Computed values

PBEsol run on ordered Hf0.5Zr0.5O2 (Pc), (001) in-plane biaxial strain of +0.5% finished: static relative permittivity = 25 [experiment: Hf0.5Zr0.5O2 (alloy, mixed orthorhombic/tetragonal): static permittivity 36 (298 K, 10 nm ALD film, oxygen-rich (10 s ozone dose), 1 kHz, zero bias, small-signal capacitance)]
r2SCAN run on ordered K0.5Rb1.5PdH2 (Amm2) finished: static relative permittivity = 9
PBEsol run on Ca4PbTe5 (I4/mmm), at 1 GPa (remark: doubtful) finished: static relative permittivity = 22
PBEsol run on BeZn3Te3S (Cm) finished: static relative permittivity = 11
r²SCAN+D3(BJ)-ATM run on tetragonal barium dioxide (I4/mmm), uniaxial [001] strain of +1.5% finished: static relative permittivity = 14 [experiment: unstrained BaO2 (C11, I4/mmm): static permittivity 10.7 (at 2 MHz)]
PBEsol run on Ba1 Ge1 S2 (Pm) (remark: doubtful) finished: static relative permittivity = 22
PBEsol run on K3TaSe3S (Cm) finished: static relative permittivity = 8
PBEsol run on SrY2O4 (strontium yttrate) (Cmcm) finished: static relative permittivity = 19 [experiment: SrY2O4 (Pnma): static permittivity 15.4 (polycrystal, microwave measurement at 11 GHz)]